Computed values

Task: estimate the r2SCAN+rVV10 result for TaNbP2 in Pmm2 (remark: doubtful).
Answer: mean Fermi velocity ⟨v_F⟩ 3.628 10⁵ m/s

Q: What does DFT-LDA give for w-boron nitride in P63mc, no. 186?
A: The hole effective mass (harmonic mean over directions) is 0.700 m0.

Task: estimate the BLYP result for Ba2TiSnO6 in Pmm2, no. 25.
Answer: computed bandgap 1.3 eV

Q: What does SCAN give for B3 magnesium sulfide?
A: The E − E_rocksalt is 25.59 meV/atom.

Q: What does DFT (PBE) give for cuprous oxide in Pn-3m, no. 224 (+2.25% [001]/[110] shear strain)?
A: The lowest zone-center optical phonon frequency (negative if imaginary) is 68.94 1/cm.

Task: estimate the r2SCAN meta-GGA result for SnSiO4 in F-43m.
Answer: lowest zone-center optical phonon frequency (negative if imaginary) -115.3 1/cm

Task: estimate the DFT (PBE) result for Ir2Al9 in P21/c, no. 14.
Answer: unit-cell edge length a 6.395 Å, b-axis lattice constant 6.472 Å, unit cell dimension c 8.764 Å, mass per unit volume 5.766 g/cc, ⟨d_NN⟩ 2.539 Å and β angle of the conventional unit cell 94.99 degrees
Experimentally, Ir2Al9 (P21/c) has a = 6.378 Å (X-ray diffraction, on the paper's own axes).

Task: estimate the DFT (PBEsol) result for HfZrN2 in R3m.
Answer: lowest zone-center optical phonon frequency (negative if imaginary) 113.2 1/cm

Task: estimate the revPBE result for ScMn4Al8 in I4/mmm, no. 139.
Answer: mean density of states in a window of roughly ±0.4 eV centred on E_F 0.705 states/eV per atom

Q: What does DFT (PBE) give for Y2ScInN4 in Cmme?
A: The hole effective mass (harmonic mean over directions) is 0.385 m0 and the ΔE relative to the I-4m2 configuration is -1.893 meV/atom.

Q: What does PBE0@PBE give for strontium plumbate in Imma, no. 74?
A: The computed minimum vertical band gap is 1.554 eV.
Experimentally, SrPbO3 (Pnma) has a band gap of 1.76 eV (optical).

Q: What does DFT (PBEsol) give for Ga2Al2SnO8 in C2/m, no. 12?
A: The cell volume per atom is 11 A^3/atom.

Task: estimate the GFN1-xTB (tight binding) result for WMoSe4 in P-6m2, no. 187 (biaxially strained by +1.5% in the (0001) plane, cell otherwise fixed).
Answer: hole effective mass (harmonic mean over directions) 0.635 m0, strain energy E_s 4.754 meV/atom and mean in-plane stress σ_∥ (positive = tensile) 2.546 GPa

Q: What does DFT (PBEsol) give for InGa2B2P5 in I-4m2, no. 119 (-0.5% biaxial strain parallel to (001))?
A: The computed minimum vertical band gap is 0.356 eV.

Q: What does r2SCAN+D3(BJ)-ATM+SOC give for In2BiBr in Imm2, no. 44?
A: The mean density of states in a window of roughly ±0.2 eV centred on E_F is 0.273 states/eV per atom and the mean Fermi velocity ⟨v_F⟩ is 6.794 10⁵ m/s.

Q: What does r2SCAN meta-GGA give for Zr3Ge3N8 in R3, no. 146 (-1% biaxial strain parallel to (0001))?
A: The strain energy E_s is 2.017 meV/atom and the mean in-plane stress σ_∥ (positive = tensile) is -2.246 GPa.